Simulation summary

compound, space group, case, method, remark, result, lab value
hexagonal ZrCo6Si2Ge4, P-6m2, -, DFT-LDA, -, ΔEf -0.55 eV/atom, -
Ba2Pd4PBi3, P4mm, -, PW91, doubtful: it includes the strain energy of another functional's geometry, ΔEf -0.57 eV/atom, -
tetragonal ordered Hf0.5Zr0.5O2, P-4m2, +0.8% biaxial strain parallel to (001), DFT-LDA, -, conduction-band effective mass 0.81 mₑ, -
trigonal NbWS2Se2, P3m1, "under biaxial strain of -2.4% in the (0001) plane, other dimensions fixed", GFN1-xTB (tight binding), -, electronic DOS in a window of about ±0.2 eV centered on the Fermi energy 0.750 states/eV per atom; strain energy 11.03 meV per atom; mean in-plane stress (negative in compression) -4.398 GPa, -
tetragonal ordered Sc0.5In0.5N, P4/mmm, -1% strain applied along the [110] axis, GGA-PBEsol, -, atomic volume 11.9 Å^3/atom, -
GeSi3, Cm, +1% uniaxial strain along [001], GFN1-xTB (tight binding), -, strain energy 0.667 meV per atom; axial stress under uniaxial loading (tensile positive) 0.883 GPa, -
trigonal ordered Cd1.5Mg0.5CuO3, P31m, -, HSE, -, maximum site-projected spin moment 0.767 μ_B, -
Ruddlesden-Popper Sr2ZrO4, I4/mmm, +1.6% biaxial strain parallel to (001), RPBE, -, atomic volume 16.6 Å^3/atom, -
rhombohedral ordered Sc0.6In0.4N, R-3m, +3% biaxial strain parallel to (0001), GGA-PBEsol, -, atomic volume 12.3 Å^3/atom, -
cubic PtAg3, Pm-3m, -, GGA-PBEsol, -, elastic constant C44 62.27 GPa; polycrystalline transverse sound velocity 1.744 km/s; Debye temperature from elastic constants 232.1 K, -
hexagonal cadmium selenide, -, sheared by +2.25% between the [11-20] and [1-100] axes, LAK, -, calculated VBM–CBM gap 1.60 eV, "unstrained CdSe (hexagonal, P63mc): band gap = 1.75 eV"
rhombohedral CdInAlO4, R3m, -2% strain applied along the [11-20] axis, SevenNet-0+D3(BJ) (machine-learned potential), -, strain energy 1.860 meV per atom; axial stress under uniaxial loading (tensile positive) -2.401 GPa, -
monoclinic yttrium niobate, P2/c, "under biaxial strain of +2% in the (010) plane, other dimensions fixed", GGA-PBEsol, -, calculated VBM–CBM gap 3.35 eV, unstrained YNbO4 (C2/c): band gap = 4.1 eV
cubic cesium hexachlorotitanate, Fm-3m, 4 GPa, GGA-PBE, -, atomic volume 26.2 Å^3/atom, Cs2TiCl6 (Fm-3m) at ambient pressure: volume = 29.64 Å³/atom (diffraction)
cubic TiRuTe, F-43m, +4.5% biaxial strain parallel to (111), GW (G0W0@PBE), -, calculated VBM–CBM gap 0.72 eV, -
hcp cobalt, -, -1% strain applied along the [0001] axis, MACE-MPA-0 (machine-learned potential), -, strain energy 1.210 meV per atom; axial stress under uniaxial loading (tensile positive) -3.587 GPa, -
h-boron nitride, P63/mmc, +2% strain applied along the [0001] axis, r2SCAN+rVV10, -, mean transverse strain ε_trans 0.006 %, -
beta-silicon nitride, P63/m, 3 GPa, r²SCAN, -, atomic volume 10.3 Å^3/atom, "Si3N4 (P63/m) at ambient pressure: volume = 10.39 Å³/atom (150 K, diffraction)"
trigonal Hf2TiO6, P-3m1, -, GGA-PBEsol, -, density ρ 9.084 g/cm^3; avg. NN distance rNN 2.105 Å; a-axis length 3.528 Å; c lattice constant 8.496 Å; avg. NN distance at the Ti site (8 neighbors) 2.100 Å, -
rhombohedral ordered Ge0.7Si0.3, R3m, 0.5 GPa, GFN1-xTB (tight binding), doubtful: the gap is so narrow that the bands may be inverted, hole effective mass mh* harmonically averaged over directions 0.092 mₑ, -
cubic ordered ZnTe0.25Se0.75, P-43m, -, GGA-PBEsol, without LO-TO splitting, highest phonon wavenumber at q = 0 (without LO–TO splitting) 205 cm^-1, -
trigonal ordered Sn0.25Si0.625Ge0.125, P3m1, -1% strain applied along the [11-20] axis, revTPSS, -, electronic DOS in a window of about ±0.2 eV centered on the Fermi energy 0.072 states/eV per atom, -
fluorite-type Al2Cu, -, +0.5% biaxial strain parallel to (111), DFT-LDA, -, electronic DOS in a window of about ±0.2 eV centered on the Fermi energy 0.273 states/eV per atom; Fermi velocity averaged over the Fermi surface 11.55 10⁵ m/s; strain energy 0.472 meV per atom; mean in-plane stress (negative in compression) 1.093 GPa, -
orthorhombic Co2TiAg, Pmm2, with the lattice vectors of Co2NiAg, optB88-vdW, -, electronic DOS in a window of about ±0.2 eV centered on the Fermi energy 1.164 states/eV per atom; Fermi velocity averaged over the Fermi surface 2.391 10⁵ m/s; spin polarization near the Fermi level -5.62 %; maximum site-projected spin moment 0.656 μ_B, -
orthorhombic ordered Ba0.5Sr0.5PbO3, Imm2, sheared by +4.5% between the [100] and [010] axes, GGA-PBEsol, -, avg. NN distance rNN 2.250 Å; min. O–1NN distance 2.163 Å; longest O–X distance (X = first-shell neighbor) 2.194 Å, -
hexagonal cadmium sulfide, P63mc, with the lattice vectors of CdSe, PET-OMat-S (machine-learned potential), -, elastic constant C44 16.35 GPa; Poisson's ratio (Voigt–Reuss–Hill average) 0.225; polycrystalline longitudinal elastic wave velocity vl 3.553 km/s; polycrystalline transverse sound velocity 2.117 km/s; Debye temperature from elastic constants 224.8 K, "unstrained CdS (P63mc): longitudinal speed of sound = 4.47 km/s, Debye temperature = 216 K (calorimetric, low-temperature limit, T = 0; Mn impurity present); unstrained CdS (hexagonal, P63mc): Poisson's ratio = 0.38 (293 K, polycrystal average from single-crystal data); unstrained CdS (hexagonal, class 6mm, P63mc): C44 = 15 GPa; unstrained CdS (hexagonal, point group 6mm, P63mc): transverse speed of sound = 1800 m/s (single crystal, shear mode)"
W2MoS4Se2, -, "2D form, -3% in-plane biaxial strain", GGA-PBEsol, doubtful, electron affinity (EA) 4.11 eV, -
rhombohedral IGZO, R3m, +2.4% biaxial strain parallel to (0001), GGA-PBE, -, εzz (z normal to the (0001) plane) -2.305 %, -
hexagonal TiNbC2, P63mc, -, DFT-LDA, -, atomic volume 12.2 Å^3/atom, -
monoclinic Zr2TiPdSi4, Pm, -2.4% biaxial strain parallel to (001), GGA-PBE, -, a-axis length 4.958 Å; lattice parameter b 3.637 Å; c lattice constant 7.335 Å; density ρ 5.638 g/cm^3; avg. NN distance rNN 2.488 Å; min. Zr–1NN distance 2.630 Å, -
monoclinic AlZrTaC3, C2/m, -, PW91, -, electronic DOS in a window of about ±0.4 eV centered on the Fermi energy 0.213 states/eV per atom; total-energy difference E − E(ordered Imm2) 13.05 meV per atom, -
tetragonal Na3Zr3In2C2, P-4m2, -, r²SCAN, -, electronic DOS in a window of about ±0.2 eV centered on the Fermi energy 0.520 states/eV per atom, -